PBE predicts that chalcopyrite AgGaS2 [I-42d] (-2% biaxial strain in the (001) plane) has a computed Eg (direct) of 0.938 eV. Experiment gives unstrained AgGaS2 (chalcopyrite, I-42d) a band gap of 2.7 eV (298 K).
HSE06 gives Sn2SSe [Pmn21] (+3% biaxial strain in the (010) plane) a computed Eg (direct) of 1.495 eV.
HSE06@PBE gives hexagonal Ge2Sb2Te5 [P-3m1] (-2.4% biaxial strain in the (0001) plane, other dimensions held) a computed Eg (direct) of 0.458 eV. As measured, unstrained Ge2Sb2Te5 (hexagonal, P-3m1) has an optical gap of 0.5 eV.
HSE06@PBE predicts that cotunnite-type lead fluoride (+1% biaxial strain in the (010) plane) has a computed Eg (direct) of 5.788 eV. Experimentally, unstrained PbF2 (CaF2 type, Fm-3m) has a band gap of 5.0 eV (approximate).
HSE06@PBE predicts that tetragonal MgCl2 (magnesium chloride) [P42/mnm, tetragonal] has a computed Eg (direct) of 5.949 eV. When MgCl2 (R-3m) is measured, the band gap is 9.2 eV.
GW (G0W0 from PBE) gives vacancy-ordered double perovskite cesium hexabromopalladate(IV) a computed Eg (direct) of 2.376 eV.
r²SCAN+D4 predicts that Al2Se3 [P-3m1] (+2.4% uniaxial strain along [1-100]) has a computed Eg (direct) of 1.347 eV. In the lab, unstrained Al2Se3 (wurtzite, P63mc) shows a band gap of 3.1 eV (298 K).
HSE06@PBE gives Zr2N2S [P63/mmc] (+3% uniaxial strain along [1-100], other dimensions held) a computed Eg (direct) of 2.729 eV.
PBE0 gives MgY2Se4 spinel a computed Eg (direct) of 2.925 eV.
rSCAN gives hexagonal CdS (cadmium sulfide) [P63/mmc, hexagonal] (+2% biaxial strain in the (11-20) plane) a computed Eg (direct) of 0.709 eV. In experiments on unstrained CdS (P63mc), the band gap is 2.58 eV (at 1.3 K).
vdW-DF2 gives hexagonal GaAl2BN4 [P-6m2, hexagonal] (at 3 GPa) a computed Eg (direct) of 2.320 eV.
HSEsol predicts that NaLaTi2O6 [Pmm2] has a computed Eg (direct) of 3.680 eV.
PBE+D3(BJ) gives trigonal MgGeN2 (magnesium germanium nitride) [P3m1, trigonal] (+1% biaxial strain in the (0001) plane, other dimensions held) (remark: doubtful: the gap is so narrow that the bands may be crossed or inverted) a computed Eg (direct) of 0.045 eV. As measured, MgGeN2 (Pna21) has a band gap of 4.28 eV (film, optical transmittance).
HSE06 predicts that trigonal ordered CdS0.5Te0.5 [P3m1, trigonal] (+0.75% biaxial strain in the (0001) plane) has a computed Eg (direct) of 0.712 eV.
LDA gives tetragonal MgSn3O4 [P4mm, tetragonal] a computed Eg (direct) of 1.768 eV.
PBE gives rhombohedral Sr2NI (strontium nitride iodide) [R-3m, rhombohedral] a computed Eg (direct) of 1.944 eV.
vdW-DF2 gives 1T-hafnium diselenide [P-3m1, trigonal] a computed Eg (direct) of 1.449 eV. In experiments on it, the smallest direct gap is 2.02 eV (1T, reflectivity).
PBE gives Cd3Zn5S5Se3 [Cm] (-0.8% uniaxial strain along [010]) a computed Eg (direct) of 1.057 eV.
r2SCAN predicts that rock salt calcium oxide has a computed Eg (direct) of 4.564 eV. In experiments on it, the smallest direct gap is 7.08 eV (assigned to Γ though others put the least direct gap at X, at an unstated temperature).
GW (G0W0 from PBE) predicts that orthorhombic Mg2ZnO3 [Pmmm, orthorhombic] has a computed Eg (direct) of 4.601 eV.
PBEsol gives beta-LaSc3B4O12 [R32] a computed Eg (direct) of 4.421 eV.
AM05 gives rhombohedral GaScAl2O6 [R3, rhombohedral] (-2.25% biaxial strain in the (0001) plane) a computed Eg (direct) of 5.154 eV.
HSE06@PBE gives a sheet of BiInS3 a computed Eg (direct) of 2.611 eV.
WC gives orthorhombic AuBiSn2O6 [Pmm2, orthorhombic] a computed Eg (direct) of 0.661 eV.
LDA gives monoclinic Y2Sc4InN7 [Cm, monoclinic] (-2.25% uniaxial strain along [100], other dimensions held) a computed Eg (direct) of 0.875 eV.
PBE predicts that rhombohedral lithium niobate [R3c, rhombohedral] (-1.6% uniaxial strain along [0001]) has a computed Eg (direct) of 3.571 eV. In experiments on unstrained LiNbO3 (R3c), the smallest direct gap is 3.8 eV (single crystal, optical absorption).
HSE06@PBE gives orthorhombic LiCaN [Pnma, orthorhombic] (+1% biaxial strain in the (001) plane) a computed Eg (direct) of 2.519 eV.
GW (G0W0 from PBE) predicts that rutile-type silica (at 8 GPa) has a computed Eg (direct) of 8.262 eV. When SiO2 (P42/mnm) at ambient pressure is measured, the optical gap is 8.75 eV (single crystal, 290 K, optical absorption threshold).
HSE06 gives orthorhombic ordered Mg0.5Zn0.5O [Pmc21, orthorhombic] a computed Eg (direct) of 3.865 eV. In experiments on Mg0.5Zn0.5O (alloy, P63mc), the band gap is 4.5 eV (film).
HSE06@PBE gives LiInSeTe [I212121] (+1.5% biaxial strain in the (001) plane) a computed Eg (direct) of 2.117 eV.
WC gives a sheet of BiSbSe2Te a computed Eg (direct) of 1.216 eV.
MS2 gives CdSn3S4 [R-3m] (remark: doubtful: the gap is so narrow that the bands may be crossed or inverted) a computed Eg (direct) of 0.129 eV.